Relaxed structures from a DFT study of interstitial Ar in AlP (F-43m)

They can include metastable forms and reference structures, such as a clean host or a free molecule. Learned potentials proposed many of the starting structures, and made any amorphous part.

A periodic cell (Al27ArP27), relaxed in r2SCAN with forces of up to 0.12 eV/Å left:
55
Lattice="-8.2175 0 8.2175 0 8.2175 8.2175 -8.2175 8.2175 0" pbc="T T T"
Al -2.731 2.728 0.025
Al -5.487 5.482 0.027
Al -8.217 8.214 0.003
Al -2.731 0.02 2.734
Al -5.478 2.738 2.742
Al -0.021 2.728 2.736
Al -8.193 5.482 2.733
Al -2.739 5.477 2.74
Al -5.486 8.192 2.734
P -4.109 4.112 4.11
P -6.848 6.848 4.112
P -9.59 9.589 4.111
Al -5.486 0.022 5.49
Al -8.196 2.728 5.488
Al -2.739 2.739 5.478
Al -5.479 5.477 5.48
Al -0.024 5.481 5.491
Al -8.22 8.214 5.459
Al -2.73 8.192 5.487
Al -10.879 5.556 5.559
Al -5.56 10.871 5.564
P -6.846 4.109 6.848
P -4.11 6.848 6.849
P -12.324 9.592 6.848
P -9.54 6.892 6.897
P -6.895 9.535 6.898
P -9.59 12.324 6.85
Al -5.486 2.728 8.198
Al -8.218 5.45 8.22
Al -2.731 5.483 8.197
Al -10.978 8.214 8.217
Al -5.456 8.213 8.224
Al -8.217 10.972 8.219
P -6.897 6.892 9.543
P -9.54 9.537 9.54
P -12.324 12.324 9.493
P -9.588 4.108 9.592
P -12.325 6.848 9.59
P -15.065 9.588 9.591
P -4.11 9.59 9.592
P -6.848 12.324 9.589
P -9.587 15.064 9.59
Al -5.557 5.557 10.88
Al -10.875 10.872 10.875
Al -8.216 8.215 10.981
P -9.587 6.846 12.327
P -12.327 9.491 12.328
P -6.845 9.59 12.328
P -15.16 12.325 12.331
Ar -12.324 12.328 12.331
P -9.491 12.325 12.326
P -12.327 15.166 12.33
P -9.588 9.588 15.067
P -15.065 15.064 15.067
P -12.328 12.324 15.166

A periodic cell (Al64ArP64), relaxed in r2SCAN:
129
Lattice="-10.9567 0 10.9567 0 10.9567 10.9567 -10.9567 10.9567 0" pbc="T T T"
Al -2.74 2.74 -0.001
Al -5.467 5.466 0.039
Al -8.229 8.227 0.039
Al -10.955 10.955 -0.001
Al -5.476 2.737 2.738
Al -8.218 5.477 2.741
Al -2.738 5.475 2.739
Al -10.958 8.219 2.738
Al -5.478 8.217 2.741
Al -13.697 10.955 2.741
Al -8.22 10.957 2.738
Al -10.956 13.697 2.741
P -4.108 4.108 4.108
P -6.848 6.848 4.109
P -9.588 9.588 4.108
P -12.326 12.327 4.108
Al -5.467 0.039 5.467
Al -8.218 2.74 5.479
Al -2.738 2.737 5.476
Al -10.955 5.477 5.479
Al -5.477 5.477 5.478
Al -0.038 5.466 5.468
Al -13.657 8.228 5.467
Al -8.218 8.217 5.478
Al -2.74 8.217 5.479
Al -10.957 10.957 5.476
Al -5.478 10.955 5.478
Al -8.229 13.658 5.468
P -6.848 4.11 6.848
P -9.587 6.849 6.848
P -4.109 6.848 6.848
P -12.314 9.597 6.849
P -6.848 9.587 6.848
P -15.056 12.338 6.85
P -9.596 12.315 6.849
P -12.338 15.056 6.849
Al -8.228 0.038 8.23
Al -10.958 2.737 8.221
Al -5.478 2.74 8.219
Al -13.658 5.466 8.229
Al -8.218 5.477 8.219
Al -2.741 5.477 8.219
Al -10.955 8.217 8.219
Al -5.477 8.218 8.219
Al -0.038 8.227 8.23
Al -13.677 10.973 8.21
Al -8.218 10.955 8.219
Al -2.738 10.957 8.221
Al -10.974 13.677 8.21
Al -5.467 13.658 8.229
Al -16.349 8.303 8.304
Al -8.304 16.349 8.304
P -9.588 4.108 9.589
P -12.315 6.848 9.597
P -6.848 6.849 9.587
P -15.009 9.643 9.643
P -9.585 9.585 9.585
P -4.107 9.588 9.589
P -17.804 12.338 9.598
P -12.326 12.326 9.594
P -6.848 12.315 9.597
P -9.643 15.008 9.644
P -15.067 15.067 9.586
P -12.338 17.804 9.598
Al -8.22 2.737 10.959
Al -10.958 5.475 10.958
Al -5.478 5.478 10.956
Al -13.678 8.208 10.974
Al -8.218 8.217 10.956
Al -2.738 8.22 10.959
Al -16.443 10.973 10.975
Al -10.953 10.952 10.954
Al -5.475 10.957 10.958
Al -13.699 13.697 10.955
Al -8.209 13.676 10.975
Al -10.974 16.442 10.975
P -12.326 4.107 12.327
P -15.055 6.849 12.338
P -9.596 6.848 12.315
P -17.804 9.597 12.338
P -12.326 9.593 12.327
P -6.848 9.597 12.315
P -20.546 12.327 12.327
P -15.06 12.325 12.326
P -9.593 12.326 12.327
P -4.107 12.327 12.326
P -17.804 15.056 12.315
P -12.325 15.059 12.326
P -6.849 15.055 12.338
P -15.056 17.804 12.315
P -9.597 17.803 12.339
P -12.326 20.547 12.327
Al -8.229 5.465 13.659
Al -10.974 8.208 13.678
Al -5.466 8.228 13.658
Al -13.699 10.953 13.7
Al -8.209 10.973 13.678
Al -16.443 13.677 13.678
Al -10.954 13.698 13.7
Al -13.677 16.442 13.678
P -9.643 9.643 15.01
P -15.008 15.008 15.009
P -17.804 17.804 14.951
P -12.337 6.849 15.056
P -15.067 9.585 15.068
P -17.805 12.315 15.056
P -12.326 12.326 15.06
P -6.849 12.339 15.056
P -20.544 15.067 15.067
P -9.585 15.067 15.068
P -12.315 17.804 15.056
P -15.066 20.544 15.067
Al -8.302 8.302 16.349
Al -16.348 16.348 16.348
Al -10.974 10.973 16.444
Al -13.678 13.677 16.444
P -12.338 9.597 17.805
P -15.056 12.315 17.805
P -9.597 12.338 17.804
P -17.805 14.953 17.805
P -12.314 15.056 17.805
P -20.657 17.805 17.805
Ar -17.803 17.806 17.806
P -14.951 17.805 17.804
P -17.804 20.659 17.805
P -12.327 12.327 20.547
P -15.067 15.067 20.544
P -20.543 20.543 20.544
P -17.805 17.804 20.658

A periodic cell (Al27ArP27), relaxed in HSE06:
55
Lattice="-8.2175 0 8.2175 0 8.2175 8.2175 -8.2175 8.2175 0" pbc="T T T"
Al -2.731 2.728 0.025
Al -5.487 5.482 0.027
Al -8.217 8.214 0.003
Al -2.731 0.02 2.734
Al -5.478 2.738 2.742
Al -0.021 2.728 2.736
Al -8.193 5.482 2.733
Al -2.739 5.477 2.74
Al -5.486 8.192 2.734
P -4.109 4.112 4.11
P -6.848 6.848 4.112
P -9.59 9.589 4.111
Al -5.486 0.022 5.49
Al -8.196 2.728 5.488
Al -2.739 2.739 5.478
Al -5.479 5.477 5.48
Al -0.024 5.481 5.491
Al -8.22 8.214 5.459
Al -2.73 8.192 5.487
Al -10.879 5.556 5.559
Al -5.56 10.871 5.564
P -6.846 4.109 6.848
P -4.11 6.848 6.849
P -12.324 9.592 6.848
P -9.54 6.892 6.897
P -6.895 9.535 6.898
P -9.59 12.324 6.85
Al -5.486 2.728 8.198
Al -8.218 5.45 8.22
Al -2.731 5.483 8.197
Al -10.978 8.214 8.217
Al -5.456 8.213 8.224
Al -8.217 10.972 8.219
P -6.897 6.892 9.543
P -9.54 9.537 9.54
P -12.324 12.324 9.493
P -9.588 4.108 9.592
P -12.325 6.848 9.59
P -15.065 9.588 9.591
P -4.11 9.59 9.592
P -6.848 12.324 9.589
P -9.587 15.064 9.59
Al -5.557 5.557 10.88
Al -10.875 10.872 10.875
Al -8.216 8.215 10.981
P -9.587 6.846 12.327
P -12.327 9.491 12.328
P -6.845 9.59 12.328
P -15.16 12.325 12.331
Ar -12.324 12.328 12.331
P -9.491 12.325 12.326
P -12.327 15.166 12.33
P -9.588 9.588 15.067
P -15.065 15.064 15.067
P -12.328 12.324 15.166

A periodic cell (Al27ArP27), relaxed in DD-RSH-CAM:
55
Lattice="-8.2175 0 8.2175 0 8.2175 8.2175 -8.2175 8.2175 0" pbc="T T T"
Al -2.733 2.727 0.025
Al -5.486 5.481 0.028
Al -8.218 8.214 0.003
Al -2.73 0.023 2.735
Al -5.477 2.737 2.742
Al -0.023 2.727 2.735
Al -8.193 5.481 2.733
Al -2.738 5.477 2.74
Al -5.484 8.191 2.735
P -4.109 4.112 4.11
P -6.848 6.847 4.111
P -9.589 9.59 4.114
Al -5.486 0.021 5.487
Al -8.194 2.729 5.487
Al -5.479 5.477 5.482
Al -0.023 5.482 5.488
Al -8.218 8.213 5.464
Al -2.733 8.191 5.489
Al -10.959 10.955 5.481
Al -10.884 5.55 5.555
Al -5.553 10.878 5.557
P -6.847 4.109 6.849
P -12.326 9.588 6.848
P -9.586 12.324 6.847
P -4.11 6.846 6.851
P -9.548 6.885 6.89
P -6.888 9.546 6.889
Al -5.484 2.728 8.197
Al -8.217 5.455 8.22
Al -2.729 5.479 8.194
Al -10.973 8.214 8.219
Al -5.461 8.214 8.22
Al -8.218 10.967 8.22
P -6.886 6.885 9.549
P -12.326 12.327 9.488
P -9.589 4.109 9.59
P -12.325 6.848 9.589
P -9.547 9.545 9.551
P -15.063 9.588 9.59
P -4.111 9.588 9.591
P -6.848 12.323 9.589
P -9.589 15.065 9.59
Al -5.553 5.55 10.887
Al -10.882 10.88 10.882
Al -8.215 8.212 10.977
P -9.589 6.848 12.328
P -12.326 9.488 12.328
P -6.847 9.589 12.327
P -15.167 12.323 12.332
Ar -12.326 12.327 12.33
P -9.486 12.325 12.326
P -12.325 15.17 12.328
P -9.588 9.588 15.066
P -15.065 15.066 15.068
P -12.328 12.325 15.171
